When InVO4 (Cmcm) is measured, the volume is 13.53 Å³/atom (diffraction). MS2 predicts that orthorhombic InVO4 has a volume of 13.6 Å³ per atom. Experiment gives Cs (Im-3m) a volume of 111.66 Å³/atom (78 K, diffraction). PBEsol gives Cs [Im-3m] a volume of 108.3 Å³ per atom. r²SCAN0 gives tetragonal MnGeAs2 [I-42d, no. 122] a volume of 23.7 Å³ per atom. Experiment gives KMgF3 (Pm-3m) a volume of 12.67 Å³/atom (diffraction). r²SCAN, at 300 K with vibrations gives perovskite KMgF3 [Pm-3m, no. 221] a volume of 12.9 Å³ per atom. In experiments on MnGeO3 (Pbca), the volume is 12.20 Å³/atom (diffraction). HSEsol predicts that orthorhombic MnGeO3 [Pbca, no. 61] has a volume of 12.0 Å³ per atom. As measured, ScRh (Pm-3m) has a volume of 16.45 Å³/atom (diffraction). HSE06 gives B2 ScRh a volume of 16.5 Å³ per atom. Experimentally, CdSe (P63mc) has a volume of 28.05 Å³/atom (diffraction). r²SCAN-L predicts that cadmoselite (CdSe) has a volume of 29.2 Å³ per atom. Experiment gives CsAg5Te3 (P42/mnm) a volume of 27.51 Å³/atom (diffraction). revPBE+D3 predicts that tetragonal CsAg5Te3 [P4_2/mnm, no. 136] has a volume of 25.9 Å³ per atom. Experimentally, YAlO3 (P63/mmc) has a volume of 12.34 Å³/atom (diffraction). r²SCANh predicts that orthorhombic YAlO3 [Pnma, no. 62] has a volume of 10.1 Å³ per atom. Experiment gives FeO (Fm-3m) a volume of 10.12 Å³/atom (298 K, diffraction). r2SCAN predicts that wüstite (FeO) has a volume of 9.6 Å³ per atom. AM05 predicts that ErSi2 [P6/mmm] has a volume of 18.0 Å³ per atom. When SrF2 (Fm-3m) is measured, the volume is 16.26 Å³/atom (diffraction). LDA gives cubic SrF2 [Fm-3m] a volume of 15.1 Å³ per atom. In the lab, Rb5Li6B11O22 (C2) shows a volume of 12.34 Å³/atom (153 K, diffraction). HSE06+D3 gives monoclinic Rb5Li6B11O22 [C2, no. 5] a volume of 12.0 Å³ per atom. In experiments on TmAs (Fm-3m), the volume is 23.28 Å³/atom (diffraction). r²SCANh gives rock-salt TmAs [Fm-3m, no. 225] a volume of 23.3 Å³ per atom. When Yb2Ti2O7 (Fd-3m) is measured, the volume is 11.48 Å³/atom (293 K, diffraction). r²SCAN+D3 predicts that Yb2Ti2O7 [Fd-3m] has a volume of 11.3 Å³ per atom. In experiments on Sc (P63/mmc), the volume is 24.81 Å³/atom (diffraction). PBE predicts that hcp Sc [P6_3/mmc, no. 194] has a volume of 24.6 Å³ per atom.